| Compound | Symmetry | System | Method | Remark | Volume [Å³/atom] | lab value |
|---|---|---|---|---|---|---|
| ZrV2S4Se2 | P-3m1 | -2.25% biaxial strain in the (0001) plane | DFT (LDA) | doubtful | 18 | - |
| GaAl2As2Sb | Cm | - | SCAN | - | 25 | - |
| B2CS | I-42d, #122 | - | PET-OMAD-S (machine-learned potential) | - | 9 | - |
| ScZn2SbS6 | R3 | - | DFT (PBEsol) | - | 20 | - |
| Cu2InAlSe3S | P1 | - | HISS | - | 22 | - |
| W2SiP | P4mm | - | PET-OMAD-S (machine-learned potential) | - | 14 | - |
| Mg2Nb2S7 | C2/m, #12 | - | MS1 | - | 25 | - |
| Nb4N5 | I4/m, #87 | -1.6% biaxial strain parallel to (001) | hybrid DFT (HSE06) | - | 11 | unstrained Nb4N5 (I4/m): volume = 11.28 Å³/atom (diffraction) |
| Be3Hg3S4Se2 | P3m1, #156 | - | DFT (r2SCAN) | - | 21 | - |
| MgCdZn3S5 | R3m, #160 | +1% biaxial strain parallel to (0001) | PET-OMat-S (machine-learned potential) | - | 22 | - |
| Mg2HgZnTe4 | Pmm2, #25 | - | MACE-MPA-0 (machine-learned potential) | - | 34 | - |
| FeCo2AlC | P4/mmm, #123 | - | r²SCAN+rVV10 | - | 10 | - |
| Nb4CSb2P | P-3m1 | - | PET-OMat-S (machine-learned potential) | - | 18 | - |
| MgLu2O4 | Fd-3m, #227 | - | DFT (r2SCAN) | - | 14 | - |
| SnGeO4 | I-4m2, #119 | pressurized to 20 GPa | DFT (PBEsol) | - | 11 | - |
| Cd3In2GaP3Se3 | Cm | - | AM05 | - | 26 | - |
| RbKPb2Sb2 | P4mm, #99 | - | r²SCAN+D3(BJ) | - | 39 | - |
| FeCu4S4 | I-42m, #121 | - | hybrid DFT (HSE06) | - | 17 | - |
| CuCdAlTe3 | Cm | - | DFT (r2SCAN) | - | 30 | - |
| La2GaGe3 | C2, #5 | - | hybrid DFT (HSE06) | - | 24 | - |
| Ga3Al | Pm-3m | - | DFT (PBEsol) | - | 17 | - |
| Tl2S | P-3m1, #164 | - | PET-OMat-S (machine-learned potential) | - | 34 | volume = 28.71 Å³/atom (diffraction) |
| GaAl3P3As | P3m1 | - | SevenNet-l3i5 (machine-learned potential) | - | 21 | - |
| cubic BaF2 | Fm-3m | -0.8% biaxial strain in the (110) plane | DFT (r2SCAN) | - | 20 | unstrained BaF2 (Fm-3m): volume = 19.86 Å³/atom (diffraction) |